Simulation summary

PBE0@PBE predicts that the point defect Va_Se× (site 3 of 3) in ordered WS₀.₅Se₁.₅ (space group P1̄, No. 2) (supercell size: 24 atoms) has a computed widest gap near the Fermi level of 1.591 eV and a computed gap between filled and empty levels of 1.591 eV. PBE0@PBE gives a neutral Si vacancy in α-cristobalite SiO2 (space group P43212) (24-atom cell) a computed widest gap near the Fermi level of 3.492 eV, a computed gap between filled and empty levels of 3.249 eV, a net spin moment of the cell of 4 μB and a largest spin moment on one atom of 0.571 μB. Experiment gives undoped SiO2 (quartz, P3121) a band gap of 9.0 eV (approximate). PBE+D3 predicts that wurtzite InN (space group P63mc) has a computed widest gap near the Fermi level of 0.204 eV and a computed gap between filled and empty levels of 0.000 eV. As measured, InN (P63mc) has a band gap of 0.7 eV (approximate). PBEsol predicts that the point defect Va_As× in Ga₂AlP₂As (space group P3m1, No. 156) (supercell size: 24 atoms) (remark: doubtful: the moment doesn't fit the electron count, so bands are partly filled on this k-mesh) has a computed widest gap near the Fermi level of 0.510 eV and a computed gap between filled and empty levels of 0.000 eV. r2SCAN+D3(BJ)-ATM predicts that ordered Sr₃Al₀.₅Ga₀.₅N₃ (space group P6̄, No. 174) has a computed widest gap near the Fermi level of 0.857 eV and a computed gap between filled and empty levels of 0.857 eV. PBE+D3(BJ) predicts that the point defect Cuᵢ× in zinc-blende ZnS (space group F4̄3m, No. 216) (supercell size: 32 atoms) has a computed widest gap near the Fermi level of 1.749 eV and a computed gap between filled and empty levels of 0.000 eV. In experiments on ZnS (sphalerite, F-43m), the band gap is 3.8 eV (p-type). rev-vdW-DF2 predicts that a neutral B vacancy in AlB2N3 (space group Cm) (36-atom cell) (remark: doubtful: the moment doesn't fit the electron count, so bands are partly filled on this k-mesh) has a computed widest gap near the Fermi level of 2.869 eV and a computed gap between filled and empty levels of 0.000 eV. PBEsol predicts that marcasite FeS₂ (space group Pnnm, No. 58) has a computed widest gap near the Fermi level of 0.901 eV and a computed gap between filled and empty levels of 0.901 eV. optB88-vdW predicts that Li₂MgMn₃O₈ (space group R3̄m, No. 166) has a computed widest gap near the Fermi level of 0.831 eV and a computed gap between filled and empty levels of 0.831 eV. PBEsol predicts that Cs₂PdCl₄ (space group P4/mmm, No. 123) has a computed widest gap near the Fermi level of 1.752 eV and a computed gap between filled and empty levels of 1.752 eV. PBEsol predicts that delafossite CuAlO₂ (space group R3̄m, No. 166) has a computed widest gap near the Fermi level of 1.936 eV and a computed gap between filled and empty levels of 1.936 eV. HSE06@PBE gives the point defect F_O (site 3 of 3) in a sheet of SbAsO₄ (site fraction 1/16) a computed widest gap near the Fermi level of 2.241 eV, a computed gap between filled and empty levels of 1.994 eV, a net spin moment of the cell of 1 μB and a largest spin moment on one atom of 0.205 μB. SCAN predicts that the point defect As_Ge in GeSi₅ (space group P1̄, No. 2) (site fraction 1/4) has a computed widest gap near the Fermi level of 0.581 eV and a computed gap between filled and empty levels of 0.000 eV. PBE0@PBE gives the point defect Va_O× (next to 1 Si) in ordered Sn₀.₇₅Si₀.₂₅O₂ (space group Cmmm, No. 65) (supercell size: 24 atoms) a computed widest gap near the Fermi level of 3.667 eV and a computed gap between filled and empty levels of 3.667 eV. HSE06@PBE gives ordered PbS₀.₅Se₀.₂₅Te₀.₂₅ (space group P2/m, No. 10) a computed widest gap near the Fermi level of 0.701 eV and a computed gap between filled and empty levels of 0.701 eV. HSE06 predicts that the point defect Te_Se× (3-fold site) in a sheet of ScSb₃Se₂Te₄ (supercell size: 20 atoms) has a computed widest gap near the Fermi level of 1.228 eV and a computed gap between filled and empty levels of 1.228 eV. r2SCAN+D3(BJ) predicts that InGa2Se3 (space group P3m1) has a computed widest gap near the Fermi level of 0.939 eV and a computed gap between filled and empty levels of 0.939 eV. r²SCAN predicts that the point defect As_Te in wurtzite CdTe (space group P6₃mc, No. 186) (site fraction 1/18) has a computed widest gap near the Fermi level of 1.074 eV and a computed gap between filled and empty levels of 0.000 eV. When CdTe (P63mc) is measured, the band gap is 1.47 eV (film, UV-Vis absorption). HSE06 predicts that Sb substituting for Te in a sheet of MoTe2 (7.14% Sb) (remark: doubtful) has a computed widest gap near the Fermi level of 1.278 eV, a net spin moment of the cell of 0.997 μB and a largest spin moment on one atom of 0.186 μB. r²SCAN gives the point defect B_Si (site 1 of 2) in 4H-SiC (6.25% B substitution) a computed widest gap near the Fermi level of 2.452 eV and a computed gap between filled and empty levels of 0.000 eV. In the lab, undoped SiC (4H, P63mc) shows a band gap of 3.1 eV (298 K). PBE0@PBE predicts that the point defect Sb_Si in Si₂N₂O (space group Cmc2₁, No. 36) (site fraction 1/12) has a computed widest gap near the Fermi level of 2.337 eV, a computed gap between filled and empty levels of 2.320 eV, a net spin moment of the cell of 1 μB and a largest spin moment on one atom of 0.199 μB. HSE06 predicts that the point defect Va_Te× (next to 3 Bi) in SnBiSbTe₄ (space group R3m, No. 160) (supercell size: 28 atoms) (remark: doubtful: the step to a band edge, which was taken from another method's bands, may not hold here) has a computed widest gap near the Fermi level of 0.439 eV and a computed gap between filled and empty levels of 0.439 eV. PBEsol predicts that Ga5Al2PAs6 (space group Cm) has a computed widest gap near the Fermi level of 0.617 eV and a computed gap between filled and empty levels of 0.617 eV. PBEsol predicts that the point defect Va_Al× (site 4 of 4) in InGaAl₄N₆ (space group Cm, No. 8) (supercell size: 36 atoms) has a computed widest gap near the Fermi level of 1.570 eV and a computed gap between filled and empty levels of 0.000 eV. PBE gives the point defect Al_Zn (site 3 of 3) in MgZn₅O₆ (space group R3, No. 146) (site fraction 1/10) a computed widest gap near the Fermi level of 1.017 eV and a computed gap between filled and empty levels of 0.000 eV. r2SCAN+D3(BJ)-ATM gives Cd6TeS3Se2 (space group Cm) a computed widest gap near the Fermi level of 0.945 eV and a computed gap between filled and empty levels of 0.945 eV. HSE06@PBE gives the point defect Si_Ge× (site 4 of 4) in ordered Ge₀.₈Si₀.₂ (space group C2/m, No. 12) (supercell size: 30 atoms) a computed widest gap near the Fermi level of 0.783 eV and a computed gap between filled and empty levels of 0.783 eV. In experiments on undoped Ge0.8Si0.2 (alloy, Fd-3m), the band gap is 0.86 eV (single crystal). HSE06@PBE gives the point defect Va_B× (site 3 of 4) in B₁₂AsP (space group R3m, No. 160) (supercell size: 56 atoms) (remark: doubtful) a computed widest gap near the Fermi level of 0.916 eV. optB88-vdW predicts that Be₃ZnO₄ (space group I4̄2m, No. 121) (at a (001) biaxial strain of +0.5%) has a computed widest gap near the Fermi level of 4.608 eV and a computed gap between filled and empty levels of 4.608 eV. HSE06@PBE gives beta-TeO₃ a computed widest gap near the Fermi level of 2.396 eV and a computed gap between filled and empty levels of 2.396 eV. When it is measured, the band gap is 3.1 eV (reanalysis of a published diffuse reflectance spectrum). HSE06 predicts that ordered PbZr₀.₅Ti₀.₅O₃ (space group P4mm, No. 99) has a computed widest gap near the Fermi level of 3.631 eV and a computed gap between filled and empty levels of 3.631 eV. PBEsol gives the point defect Oᵢ× in ordered Mo₀.₅W₀.₅O₃ (space group P4mm, No. 99) (supercell size: 32 atoms) a computed widest gap near the Fermi level of 0.314 eV and a computed gap between filled and empty levels of 0.314 eV.